Calculated properties

Within DFT (r2SCAN), TlInCd2F4Cl2 (I4mm, No. 107) (P = 2 GPa) is found to have a volume of 20.3 Å³ per atom.

AgSnP (R3m, No. 160) was studied in PET-OMat-S+D3(BJ) (machine-learned potential), where its volume equals 26.6 Å³ per atom.

Within DFT (r2SCAN), Ti3NbCu2Al6 (R3m, No. 160) is found to have a volume of 15.0 Å³ per atom.

thortveitite-type Co2As2O7 (P = 5 GPa) was studied in SevenNet-0 (machine-learned potential), where its volume equals 11.7 Å³ per atom. In the lab, Co2As2O7 (P-1) at ambient pressure shows a volume of 11.81 Å³/atom (295 K, diffraction).

Within MACE-MPA-0 (machine-learned potential), Ba2RuGaO6 (Fm-3m, No. 225) (remark: not the ground state) is found to have a volume of 13.2 Å³ per atom.

Within EAM (force field), AgAl5 (P-3m1, No. 164) is found to have a volume of 16.6 Å³ per atom.

Ti4TaWAl6 (C2/m, No. 12) was studied in AM05, where its volume equals 15.6 Å³ per atom.

Within hybrid DFT (HSE06), Pd3Zn (Pm-3m, No. 221) is found to have a volume of 14.6 Å³ per atom.

Within AM05+U, MgZn3Te4 (Amm2, No. 38) is found to have a volume of 29.2 Å³ per atom.

rocksalt LaO (Fm-3m, No. 225) ((001)-plane biaxial strain: -3%) was studied in DFT (r2SCAN), where its volume equals 16.3 Å³ per atom.

cubic perovskite SnHfO3 was studied in MS0, where its volume equals 13.8 Å³ per atom.

Within HSEsol+SOC, SrCaCdTeO6 (Cm, No. 8) is found to have a volume of 13.0 Å³ per atom.

Within DFT (r2SCAN), Ta3PtN (Pmmm, No. 47) is found to have a volume of 14.8 Å³ per atom.

Sr5Mg (P4/mmm, No. 123) was studied in DFT-PBEsol, where its volume equals 46.5 Å³ per atom.

Sr2MgBN3 (P4/mmm) was studied in hybrid DFT (HSE06), where its volume equals 15.8 Å³ per atom.

Nb4VN5 (Amm2) was studied in DFT-PBEsol, where its volume equals 10.2 Å³ per atom.

ZnPtSn (F-43m, No. 216) was studied in DFT (LDA), where its volume equals 18.9 Å³ per atom.

Within PET-MAD-S 1.6 (machine-learned potential), MgCd4S5 (R3m, No. 160) ((11-20)-plane biaxial strain: -3.6%) is found to have a volume of 24.0 Å³ per atom.

Ba2SeF2 (I4/mmm, No. 139) was studied in DFT (r2SCAN), where its volume equals 24.4 Å³ per atom.

Within DFT (r2SCAN), CaPdGa2Sn (Fmm2) is found to have a volume of 21.2 Å³ per atom.

Within Stillinger-Weber (force field), Cd2SeTe (P-4m2, No. 115) (under uniaxial strain of -0.75% in the [001] direction) is found to have a volume of 30.7 Å³ per atom.

Within r2SCAN-L, Ta4Nb3 (P6/mmm, No. 191) ((0001)-plane biaxial strain: -1.2%) is found to have a volume of 18.3 Å³ per atom.

SrTa2S4O2 (C2, No. 5) was studied in DFT (r2SCAN), where its volume equals 20.6 Å³ per atom.

Ti2Pt2Ni2InAl (P-4m2, No. 115) (under uniaxial strain of +1% in the [001] direction) was studied in hybrid DFT (HSE06), where its volume equals 14.6 Å³ per atom.

Rh3Pt3Au2Zn4 (I4/mmm, No. 139) (under uniaxial strain of -0.8% in the [001] direction) was studied in DFT-PBEsol, where its volume equals 14.2 Å³ per atom.

Within HISS, GeSn9 (R3m) (+3% biaxial strain in the (0001) plane) is found to have a volume of 34.8 Å³ per atom.

Within PBEsol+D3, H (Pa-3, No. 205) (P = 1 GPa) (remark: doubtful: the pseudopotential, basis or grid may have caused an error) is found to have a volume of 7.1 Å³ per atom.

Within r2SCAN+D4, MgHg2Zn3S6 (P3m1, No. 156) (P = 1.5 GPa) is found to have a volume of 21.4 Å³ per atom.

Within DFT (r2SCAN), LiBiS2 (R-3m, No. 166) ((0001)-plane biaxial strain: -0.75%) is found to have a volume of 21.2 Å³ per atom.

Within DFT-PBEsol, NbWMo (P3m1) is found to have a volume of 16.1 Å³ per atom.

Within rSCAN, Pb2SbAsO4I2 (Amm2, No. 38) is found to have a volume of 21.3 Å³ per atom.

TiSnPtS6 (R3) (-1.2% biaxial strain in the (0001) plane) was studied in DFT (LDA), where its volume equals 19.4 Å³ per atom.